According to PET-OMat-S (machine-learned potential), La2AuCoSb4 (space group P-4m2) has an elastic stiffness coefficient c44 of 30.67 GPa.

At the DFT-LDA level, Ge3STe2 (space group I4/mmm) shows an elastic stiffness coefficient c44 of 27.15 GPa, a Hill-averaged Poisson ratio of 0.207, a polycrystalline longitudinal sound velocity of 4.473 km/s, a polycrystalline transverse sound velocity of 2.717 km/s and an elastic Debye temperature θD of 313.0 K.

According to MACE-MPA-0 (machine-learned potential), La4Zr3O12 (space group R-3) has an elastic stiffness coefficient c44 of 70.80 GPa, a Hill-averaged Poisson ratio of 0.288, a polycrystalline longitudinal sound velocity of 5.965 km/s, a polycrystalline transverse sound velocity of 3.253 km/s and an elastic Debye temperature θD of 447.1 K.

At the PET-OMat-S (machine-learned potential) level, RuRhAl (space group I4mm) shows an elastic stiffness coefficient c44 of 148.0 GPa, a Hill-averaged Poisson ratio of 0.329, a polycrystalline longitudinal sound velocity of 5.828 km/s, a polycrystalline transverse sound velocity of 2.945 km/s and an elastic Debye temperature θD of 409.8 K.

At the EAM (force field) level, PtCu6 (space group R-3m) shows an elastic stiffness coefficient c44 of 37.94 GPa, a Hill-averaged Poisson ratio of 0.362, a polycrystalline longitudinal sound velocity of 4.146 km/s, a polycrystalline transverse sound velocity of 1.928 km/s and an elastic Debye temperature θD of 281.3 K.

At the PET-OMat-S (machine-learned potential) level, CaSnPbCl6 (space group P312) shows an elastic stiffness coefficient c44 of 15.74 GPa, a Hill-averaged Poisson ratio of 0.329, a polycrystalline longitudinal sound velocity of 3.519 km/s, a polycrystalline transverse sound velocity of 1.777 km/s and an elastic Debye temperature θD of 188.9 K.

At the PET-OMat-S (machine-learned potential) level, Zn2Cd3S4Te (space group I-4m2) shows an elastic stiffness coefficient c44 of 23.93 GPa, a Hill-averaged Poisson ratio of 0.338, a polycrystalline longitudinal sound velocity of 4.085 km/s, a polycrystalline transverse sound velocity of 2.021 km/s and an elastic Debye temperature θD of 229.9 K.

At the MACE-MPA-0 (machine-learned potential) level, Ba2ZrPbO6 (space group P4/mmm) shows an elastic stiffness coefficient c44 of 57.91 GPa, a Hill-averaged Poisson ratio of 0.270, a polycrystalline longitudinal sound velocity of 5.428 km/s, a polycrystalline transverse sound velocity of 3.048 km/s and an elastic Debye temperature θD of 401.4 K.

At the MACE-MPA-0 (machine-learned potential) level, Zn7S4Se3 (space group R3m) shows an elastic stiffness coefficient c44 of 24.96 GPa, a Hill-averaged Poisson ratio of 0.301, a polycrystalline longitudinal sound velocity of 4.765 km/s, a polycrystalline transverse sound velocity of 2.540 km/s and an elastic Debye temperature θD of 302.9 K.

At the PBE+D3(BJ) level, PbSrGe2O6 (space group P4/mmm) shows an elastic stiffness coefficient c44 of 138.6 GPa.

According to PET-OMat-S (machine-learned potential), AgCuCo (space group P3m1) (remark: not the ground state) has an elastic stiffness coefficient c44 of 36.54 GPa, a Hill-averaged Poisson ratio of 0.346, a polycrystalline longitudinal sound velocity of 4.487 km/s, a polycrystalline transverse sound velocity of 2.178 km/s and an elastic Debye temperature θD of 304.9 K.

According to DFT (PBEsol), TaNiSi (space group F-43m) has an elastic stiffness coefficient c44 of 80.96 GPa, a Hill-averaged Poisson ratio of 0.327, a polycrystalline longitudinal sound velocity of 5.536 km/s, a polycrystalline transverse sound velocity of 2.807 km/s and an elastic Debye temperature θD of 382.2 K.

According to PET-OMat-S (machine-learned potential), Fe2CoZn (space group P4/mmm) has an elastic stiffness coefficient c44 of 103.0 GPa and a Hill-averaged Poisson ratio of 0.314.

According to DFT (PBE), Ca3PI3 (space group Pm-3m) has an elastic stiffness coefficient c44 of 14.76 GPa, a Hill-averaged Poisson ratio of 0.240, a polycrystalline longitudinal sound velocity of 3.945 km/s, a polycrystalline transverse sound velocity of 2.308 km/s and an elastic Debye temperature θD of 234.9 K.

According to DFT (PBEsol), rock-salt HfN has an elastic stiffness coefficient c44 of 120.5 GPa, a Hill-averaged Poisson ratio of 0.260, a polycrystalline longitudinal sound velocity of 6.075 km/s, a polycrystalline transverse sound velocity of 3.458 km/s and an elastic Debye temperature θD of 507.8 K. Measurements on it find a C44 of 150 GPa (295 K, neutron scattering), a Poisson's ratio of 0.25 (cubic) and a Debye temperature of 421 K (B1, calorimetric, computed per mole of metal atoms only, low-temperature specific heat).

At the DFT (PBE) level, Al2NP (space group P3m1) shows an elastic stiffness coefficient c44 of 51.27 GPa.